LiCuTe (space group P6₃mc, No. 186) | r2SCAN+rVV10 | theoretical minimum direct band gap: 1.39 eV
MgGa2Se4 (space group I-4) | HSEsol | theoretical minimum direct band gap: 2.91 eV | density ρ: 4.58 g/cm3 | formation energy with respect to competing phases: -10 meV atom⁻¹; vs lab value: band gap 2.96 eV (defect chalcopyrite-like, tetragonal, powder, 300 K, UV-Vis-NIR diffuse reflectance)
RbAuTe₂ (space group P4/mbm, No. 127) | HSE | theoretical minimum direct band gap: 1.74 eV
Th₅O₈Se₂ (space group I4/mmm, No. 139) | HSE | theoretical minimum direct band gap: 2.12 eV
Tl₂PdCl₄F₂ (space group I4/mmm, No. 139) | HSE | theoretical minimum direct band gap: 1.72 eV
Sn₃(P₂S₆)S (space group R3, No. 146) | HSE | theoretical minimum direct band gap: 2.03 eV
NaGeO₂(OH) (space group P2₁, No. 4) | HSE | theoretical minimum direct band gap: 5.00 eV
KLi₃S₂ (space group P3̄m1, No. 164) | r2SCAN+rVV10 | theoretical minimum direct band gap: 4.19 eV
RbPt₂S₂ (space group P6̄m2, No. 187) | HSEsol | theoretical minimum direct band gap: 2.14 eV | theoretical band gap in the presence of spin-orbit coupling: 2.01 eV | density ρ: 7.17 g/cm3 | formation energy with respect to competing phases: 98 meV atom⁻¹
CsNaCdTe₂ (space group P3m1, No. 156) | HSEsol | theoretical minimum direct band gap: 1.39 eV | density ρ: 4.70 g/cm3 | formation energy with respect to competing phases: 44 meV atom⁻¹
sodium tetrafluoroaluminate (NaAlF₄) (space group Cmcm, No. 63) | PBE0 | theoretical minimum direct band gap: 9.89 eV | density ρ: 2.90 g/cm3 | formation energy with respect to competing phases: -4 meV atom⁻¹
TlLaZrS₆ (space group Pmmm, No. 47) | HSE | theoretical minimum direct band gap: 1.29 eV
MnCrMoO₆ (space group P4₂nm, No. 102) | r²SCAN | theoretical minimum direct band gap: 0.31 eV
ScIBr (space group I4/m, No. 87) | r2SCAN+rVV10 | theoretical minimum direct band gap: 0.45 eV
NaSrAs (space group P-62m) | HSE | theoretical minimum direct band gap: 1.55 eV
ferroelectric lithium tantalate | HSE | theoretical minimum direct band gap: 5.41 eV; vs lab value: smallest direct gap 4.9 eV (298 K)